DFT results

## Sb4S2TeSeCl4 (Cm)
r²SCAN+D3(BJ) results
calculated electronic band gap: 1.42 eV

## MnCdNi2 (I4/mmm)
HSE12s results
calculated electronic band gap: 0.00 eV

## Ba₄Sn₃Ge₉ (Cm, monoclinic), under uniaxial strain of -0.8% in the [001] direction
HSE03 results
calculated electronic band gap: 0.00 eV

## Cu₂HgZrS₂Te₂ (C2, monoclinic), under uniaxial strain of -0.75% in the [001] direction
optB88-vdW results
calculated electronic band gap: 0.35 eV

## Ru₄Pt (Immm, orthorhombic), with the lattice vectors of Ru₄Ni
DFT (LDA) results
calculated electronic band gap: 0.00 eV

## Ga₂BPAs₂ (Imm2, orthorhombic), under biaxial strain of +1% in the (001) plane
DFT-PBEsol results
calculated electronic band gap: 0.22 eV

## CsMg₄Bi₃ (P4/mmm, tetragonal)
M06-SX results
calculated electronic band gap: 0.98 eV

## zircon scandium vanadate, under uniaxial strain of -2.4% in the [001] direction
DFT-HSE06 results
calculated electronic band gap: 4.34 eV
experimental value: unstrained ScVO4 (I41/amd): optical gap 3.49 eV (77 K, lowest band of the luminescence excitation spectrum)

## InGaAl₅As₇ (R3m, rhombohedral)
DFT-HSE06 results
calculated electronic band gap: 1.54 eV

## ZnHg₃P₈ (C2/m, monoclinic)
HSE06+D3(BJ) results
calculated electronic band gap: 0.00 eV

## C₄H₁₂AgN₂O₆ (C2/c, monoclinic)
vdW-DF-C09 results
calculated electronic band gap: 0.00 eV

## Ga3Al2P2Sb3 (I-4m2), +4.5% shear strain between [110] and [001]
mBJ results
calculated electronic band gap: 0.86 eV

## Li2Sn2Se3 (C2/m)
DFT (LDA) results
calculated electronic band gap: 0.00 eV

## Mo2NbW5 (Cmmm)
DFT-HSE06 results
calculated electronic band gap: 0.00 eV

## Si₅Ge₄Sn (Imm2, orthorhombic), under uniaxial strain of +1.2% in the [001] direction
DFT-HSE06 results
calculated electronic band gap: 0.72 eV

## Y₅LiIn₄ (P4/mmm, tetragonal), pressure: 4 GPa
DFT (LDA) results
calculated electronic band gap: 0.00 eV

## CdPb₄Se₅ (I4/mmm, tetragonal), under biaxial strain of -1% in the (110) plane
DD-PBE0 results
calculated electronic band gap: 0.53 eV

## TaNi₆Si (P4/mmm, tetragonal)
MS0 results
calculated electronic band gap: 0.00 eV

## ilmenite-type magnesium metagermanate, under uniaxial strain of +1% in the [0001] direction, other dimensions fixed
DFT (LDA) results
calculated electronic band gap: 3.91 eV
experimental value: unstrained MgGeO3 (Pbca): optical gap 5.68 eV (polycrystal, 295 K, diffuse reflectance)

## Cd₃Be₂Se₄Te (R3m, rhombohedral), under uniaxial strain of +3% in the [0001] direction, other dimensions fixed
DFT-HSE06 results
calculated electronic band gap: 0.67 eV

## Ca₂Cu₂Cr₂TeS₅ (Pm, monoclinic)
DFT-PBEsol results
remark: doubtful: the gap is so narrow that the bands may be crossed or inverted
calculated electronic band gap: 0.11 eV

## ZnBi₂Se₄ (R3m, rhombohedral)
vdW-DF3-opt2 results
calculated electronic band gap: 0.41 eV

## carbon ditelluride (Pbcn, orthorhombic), pressure: 1 GPa
evGW0@r²SCAN results
calculated electronic band gap: 1.52 eV

## Ba₂SrZr₂HfO₉ (P3̄m1, trigonal)
GW (G₀W₀@r²SCAN) results
calculated electronic band gap: 5.03 eV